Computed values

FeCl4 [Cmmm, no. 65] by r2SCAN+rVV10 -> maximum local magnetic moment 3.23 Bohr magnetons, volume magnetization μ0M 0.00 T, lowest energy among non-FM spin configurations, referenced to FM -3 meV per magnetic atom
NaTlBi2 [P4/mmm, no. 123] by r2SCAN -> net magnetization 0.00 μ_B/atom
V2MoRuP4 [Fmm2, no. 42] by r2SCAN -> formation enthalpy -0.72 eV/atom
HgF2 [Pnma] by r2SCAN -> volume 13.0 Å3/atom; vs expt.: HgF2 (Fm-3m): volume 14.17 Å³/atom (diffraction)
Ba6Fe3Ge5Te5 [R-3m, no. 166] by r2SCAN -> volume 32.6 Å3/atom
U5B2C5 [Cmmm, no. 65] by r2SCAN -> volume 14.0 Å3/atom
Tl3AuTeO5 [P-1, no. 2] by r2SCAN+rVV10 -> computed minimum direct band gap 1.86 eV
MnFeBO4 [Pnma, no. 62] by r2SCAN -> calculated density 4.67 g/cm^3, ΔE vs. competing phases 36 meV/atom, E_coh 5.71 eV/atom